First-principles data

monoclinic TiGeTe6 [C2/m, monoclinic], Ni_i center
functional: the study of a defect (r2SCAN+rVV10, against HSE06's band edges)
defect's formation energy in mid-gap, under the growth that favours it: 0.80 eV
interstitial's formation energy in mid-gap, from its element: 0.14 eV

tetragonal MgMnGe [P4/nmm, tetragonal]
functional: r2SCAN
volume: 17.5 Å³ per atom
measured: volume 17.14 Å³/atom (diffraction)

orthorhombic AlTaO4 [Cmmm, orthorhombic]
functional: r2SCAN
bulk modulus: 238 GPa

orthorhombic W15NiRu48 [Fmm2, orthorhombic]
functional: r2SCAN
formation energy: -0.04 eV per atom